r2SCAN meta-GGA run on Ba2Pb2As2O [I4/mmm] finished: volume = 29.3 Å³ per atom
revTPSS run on D03 triiron aluminide finished: volume = 11.4 Å³ per atom
SevenNet-l3i5+D3(BJ) (machine-learned potential) run on Ba2 F1 La1 O3 [P4/nmm] finished: volume = 20.9 Å³ per atom
rVV10 run on titanium tritelluride [P21/m] finished: volume = 28.3 Å³ per atom
MACE-MPA-0 (machine-learned potential) run on Li2 Nb1 O6 Ta1 [Imm2] finished: volume = 12.9 Å³ per atom
HSE06 hybrid DFT run on La3 O1 Y1 [Pm-3m], at 1 GPa finished: volume = 27.6 Å³ per atom
MEAM (force field) run on L10 iron platinum [P4/mmm], at 3 GPa finished: volume = 13.2 Å³ per atom; vs experimental value: FePt (P4/mmm) at ambient pressure: volume 13.70 Å³/atom (diffraction)
r2SCAN meta-GGA run on silicon carbide [Ama2] finished: volume = 11.2 Å³ per atom; vs experimental value: SiC (R3m): volume 10.35 Å³/atom (diffraction)